At the MS-B86bl level, a neutral Al-on-P antisite in InAlPAs (P4̄m2, no. 115) (supercell of 32 atoms) shows a calculated largest spacing between adjacent energy levels near the Fermi level of 0.547 eV and a calculated gap between the highest occupied and lowest unoccupied levels of 0.000 eV.
According to SOGGA11, P at the O position (2-fold site) in In₂Ti₂O₇ (C2/m, no. 12) (on 1 of 21 sublattice sites) (remark: doubtful) has a calculated largest spacing between adjacent energy levels near the Fermi level of 1.161 eV.
At the EV93 level, Pt at the Be position in BeO (P4₂/mnm, no. 136) (with 6.25% platinum) shows a calculated largest spacing between adjacent energy levels near the Fermi level of 2.277 eV and a calculated gap between the highest occupied and lowest unoccupied levels of 0.629 eV. Experiment gives undoped BeO (wurtzite, P63mc) a band gap of 10.6 eV.
At the HSE06+D3(BJ) level, a neutral H vacancy (site 1 of 3) in LiH₃NI (P2₁, no. 4) (supercell of 24 atoms) (remark: doubtful) shows a calculated largest spacing between adjacent energy levels near the Fermi level of 2.554 eV.
According to GW (G0W0 from r2SCAN), ordered GeS₁.₅Se₀.₅ (Cm, no. 8) has a calculated largest spacing between adjacent energy levels near the Fermi level of 3.361 eV and a calculated gap between the highest occupied and lowest unoccupied levels of 3.361 eV.
According to DD-RSH-CAM, a neutral O interstitial defect in Sc₃In₂GaN₆ (P3̄m1, no. 164) (supercell of 36 atoms) has a calculated largest spacing between adjacent energy levels near the Fermi level of 1.679 eV and a calculated gap between the highest occupied and lowest unoccupied levels of 1.679 eV.
At the PBEsol level, Ge at the Si position in K₂SiP₂ (Ibam, no. 72) (on 1 of 6 sublattice sites) shows a calculated largest spacing between adjacent energy levels near the Fermi level of 1.067 eV and a calculated gap between the highest occupied and lowest unoccupied levels of 1.067 eV.
At the LDA level, Te₃Se₈IO₃ (P1, no. 1) (distant pair) shows a calculated largest spacing between adjacent energy levels near the Fermi level of 0.484 eV and a calculated gap between the highest occupied and lowest unoccupied levels of 0.484 eV.
At the HSEsol level, Ta₂O₅ (Cmmm, no. 65) shows a calculated largest spacing between adjacent energy levels near the Fermi level of 3.605 eV and a calculated gap between the highest occupied and lowest unoccupied levels of 3.605 eV. When Ta2O5 (phase not stated) is measured, the band gap is 4.0 eV (approximate).
According to PBEsol, Cl at the F position in NaInTiF₆ (P312, no. 149) (on 1 of 18 sublattice sites) has a calculated largest spacing between adjacent energy levels near the Fermi level of 2.107 eV and a calculated gap between the highest occupied and lowest unoccupied levels of 2.107 eV.
According to r2SCAN+rVV10, β-GaSe (P63/mmc) has a calculated largest spacing between adjacent energy levels near the Fermi level of 1.485 eV and a calculated gap between the highest occupied and lowest unoccupied levels of 1.485 eV. When GaSe (P63/mmc) is measured, the band gap is 2.0 eV.
According to BEEF-vdW, Cs₂K₂HgSb₂ (R3̄m, no. 166) has a calculated largest spacing between adjacent energy levels near the Fermi level of 0.729 eV and a calculated gap between the highest occupied and lowest unoccupied levels of 0.729 eV.